{"compound": "orthorhombic HfSc2SrO6", "space_group": "Imm2", "system": "at a pressure of 16 GPa", "method": "GGA-PBEsol", "electron effective mass [m_e]": 1.29}
{"compound": "monoclinic KSbSe2", "space_group": "P2/c", "system": "+4.5% uniaxial deformation along [001]", "method": "GGA-PBE", "electron effective mass [m_e]": 0.40}
{"compound": "orthorhombic CsO3Cl", "space_group": "Pmn21", "system": "+4.5% (100) biaxial strain", "method": "GGA-PBE", "electron effective mass [m_e]": 1.86}
{"compound": "tetragonal MgGeO2", "space_group": "P4mm", "method": "GLLB-SC", "electron effective mass [m_e]": 0.55}
{"compound": "orthorhombic NbVLi2O6", "space_group": "Amm2", "system": "keeping the Li2TaNbO6 lattice", "method": "GGA-PBEsol", "remark": "doubtful", "electron effective mass [m_e]": 5.90}
{"compound": "cubic TiSrO3", "space_group": "Pm-3m", "system": "+2% uniaxial deformation along [001]", "method": "LDA", "electron effective mass [m_e]": 0.56, "experiment": "TiSrO3 (Pm-3m): electron mass 1.8 mₑ (roughly, a density-of-states mass, at light doping, below 9 K, from the electronic specific heat, on Nb-doped single crystals)"}
{"compound": "rhombohedral ordered InAl0.5Ga0.5S3", "space_group": "R3", "method": "PBE+D3(BJ)", "electron effective mass [m_e]": 0.10}
{"compound": "rutile-type CaBr2", "space_group": "P42/mnm", "method": "r²SCAN", "electron effective mass [m_e]": 0.80}
{"compound": "trigonal SnZr2Hf2S10", "space_group": "P-3m1", "system": "+0.75% (0001) biaxial strain", "method": "r²SCAN+rVV10", "electron effective mass [m_e]": 0.66}
{"compound": "orthorhombic PbTlI3", "space_group": "Cmcm", "system": "applied [001]–[100] shear of +1.5%", "method": "GGA-PBE", "electron effective mass [m_e]": 0.37}
{"compound": "tetragonal K2Si2O5", "space_group": "I41/a", "system": "+1% (110) biaxial strain", "method": "PBE+D3", "electron effective mass [m_e]": 0.51}
{"compound": "Mg2GeSiO6", "space_group": "Cc", "system": "+4.5% shear strain between [100] and [010]", "method": "PBE+D3(BJ)", "electron effective mass [m_e]": 0.43}